Simulation summary

## tetragonal iron disilicide (FeSi2) [P4/mmm], point defect Ru(Si), 1 in 16
optB88-vdW results
density of states within about 0.4 eV of the Fermi level: 0.453 states/eV per atom

## tetragonal GaZn2AgO4 [I-42m], point defect Ca(Ag), 1 in 4
DFT (PBEsol) results
density of states within about 0.4 eV of the Fermi level: 0.045 states/eV per atom

## Fe2Pd12ZnHg [I4/mmm]
DFT-LDA results
density of states within about 0.4 eV of the Fermi level: 0.910 states/eV per atom
spin polarisation near the Fermi level: -16.68 %
largest spin moment on one atom: 3.182 μB

## NiAs-type AlAs [P63/mmc], Nb substituting for Al, 1 in 36
DFT (PBEsol) results
remark: doubtful
density of states within about 0.4 eV of the Fermi level: 0.256 states/eV per atom

## rhombohedral Ta3ZrCa3N8 [R-3m], neutral point defect Vac(Ta), 30-atom cell
DFT (r2SCAN) results
density of states within about 0.4 eV of the Fermi level: 0.304 states/eV per atom

## SnTiSSe3, neutral point defect Vac(Se) (site 5 of 6) in a sheet, 36-atom cell
HSE12s results
density of states within about 0.4 eV of the Fermi level: 0.123 states/eV per atom

## cubic GaTi4S8 [F-43m], point defect Br(S) (3-fold site), 3.12% Br
SCAN+rVV10 results
density of states within about 0.4 eV of the Fermi level: 0.673 states/eV per atom

## RuO2 [P42/mnm]
r2SCAN+SOC results
density of states within about 0.4 eV of the Fermi level: 0.603 states/eV per atom

## cubic Fe13Si3 [Pm-3m], neutral point defect Vac(Si), 32-atom cell
DFT (PBEsol) results
density of states within about 0.4 eV of the Fermi level: 0.978 states/eV per atom
spin polarisation near the Fermi level: 3.09 %
net spin moment of the cell: 50.22 μB
largest spin moment on one atom: 2.400 μB

## Pd3Se4 [R-3m], neutral Se-on-Pd antisite (next to 6 Se), 28-atom cell
hybrid DFT (HSE06) results
density of states within about 0.4 eV of the Fermi level: 0.341 states/eV per atom

## CuAl2Se4 [P-42m], Sb substituting for Se, 1 in 16
r2SCAN+SOC results
density of states within about 0.4 eV of the Fermi level: 0.470 states/eV per atom

## Pd8Al15Co [F-43m]
optB86b-vdW results
density of states within about 0.4 eV of the Fermi level: 0.473 states/eV per atom
spin polarisation near the Fermi level: -15.49 %
largest spin moment on one atom: 1.109 μB

## tetragonal In2ZnPt9 [P4/mmm], point defect Ga(In), 1 in 4
MS1 results
density of states within about 0.4 eV of the Fermi level: 0.660 states/eV per atom

## rhombohedral RhSb3S8 [R-3m]
HSEsol results
density of states within about 0.4 eV of the Fermi level: 0.332 states/eV per atom

## tetragonal Pd8Pt [I4/mmm], neutral point defect B(i), 27-atom cell
hybrid DFT (HSE06) results
density of states within about 0.4 eV of the Fermi level: 1.138 states/eV per atom

## RbMnAs [P4/nmm]
DFT (PBEsol) results
density of states within about 0.4 eV of the Fermi level: 0.438 states/eV per atom
largest spin moment on one atom: 3.250 μB
observed: ordered moment 4.05 μB (powder, for Mn, 10.6 K, neutron diffraction)

## rhombohedral GaMg3Ca2 [R-3m]
hybrid DFT (HSE06) results
density of states within about 0.4 eV of the Fermi level: 0.512 states/eV per atom
shear modulus (Hill average): 22.71 GPa
Young's modulus (Hill average): 55.66 GPa
elastic constant C11: 64.93 GPa
elastic constant C12: 18.99 GPa
elastic constant C13: 16.35 GPa

## orthorhombic Sn2ZnCdSb4 [Ama2]
SOGGA results
density of states within about 0.4 eV of the Fermi level: 0.183 states/eV per atom

## trigonal CrHfAs [P31m], point defect Fe(Cr), 1 in 9
DFT (PBEsol) results
density of states within about 0.4 eV of the Fermi level: 0.676 states/eV per atom
spin polarisation near the Fermi level: 2.06 %
net spin moment of the cell: 0.668 μB
largest spin moment on one atom: 1.197 μB

## triclinic OsMn5 [P1]
DFT (r2SCAN) results
density of states within about 0.4 eV of the Fermi level: 1.238 states/eV per atom

## monoclinic AlIn2F6 [C2/m], point defect O(F) (2-fold site), 4.17% O
DFT (r2SCAN) results
density of states within about 0.4 eV of the Fermi level: 0.022 states/eV per atom

## trigonal Al2Ir3Mn [P-3m1], point defect Hg(Al), 1 in 12
DFT (PBEsol) results
density of states within about 0.4 eV of the Fermi level: 0.398 states/eV per atom
spin polarisation near the Fermi level: 67.67 %
largest spin moment on one atom: 3.381 μB

## orthorhombic AlAu2Ca [Pnma], point defect Zn(Al), 1 in 8
DFT (r2SCAN) results
density of states within about 0.4 eV of the Fermi level: 0.326 states/eV per atom

## rhombohedral Sc8Si3Te4Se [R-3m], point defect Mo(Sc) (next to 3 Si and 3 Te), 1 in 16
r2SCAN+SOC results
density of states within about 0.4 eV of the Fermi level: 0.388 states/eV per atom

## TiAl3 [I4/mmm], V substituting for Ti (site 1 of 2), 25% V
OFR2 results
density of states within about 0.4 eV of the Fermi level: 0.408 states/eV per atom

## monoclinic PdPt4Fe5 [C2/m]
DFT-LDA results
density of states within about 0.4 eV of the Fermi level: 0.809 states/eV per atom
spin polarisation near the Fermi level: -35.60 %
largest spin moment on one atom: 2.824 μB

## super-Cmcm indium monoantimonide, point defect Mg(In) (site 1 of 2), 1 in 12
DFT (PBEsol) results
remark: doubtful
density of states within about 0.4 eV of the Fermi level: 0.356 states/eV per atom

## tetragonal Al2AgMn [P4/mmm], point defect Re(Mn), 1 in 8
hybrid DFT (HSE06) results
density of states within about 0.4 eV of the Fermi level: 0.251 states/eV per atom
spin polarisation near the Fermi level: -6.29 %
net spin moment of the cell: 24.77 μB
largest spin moment on one atom: 3.810 μB

## Ba2Pd3In [R-3m], neutral In-on-Ba antisite, 24-atom cell
DFT (r2SCAN) results
density of states within about 0.4 eV of the Fermi level: 0.478 states/eV per atom

## tetragonal AuPdSrSi2 [I-4m2]
rev-vdW-DF2 results
density of states within about 0.4 eV of the Fermi level: 0.440 states/eV per atom

## Ge2Te3, point defect Al(Ge) (4-fold site) in a sheet, 25% Al
BLYP results
density of states within about 0.4 eV of the Fermi level: 0.706 states/eV per atom

## Y4IrIn [F-43m], Rh substituting for Ir, 1 in 4
hybrid DFT (HSE06) results
density of states within about 0.4 eV of the Fermi level: 0.614 states/eV per atom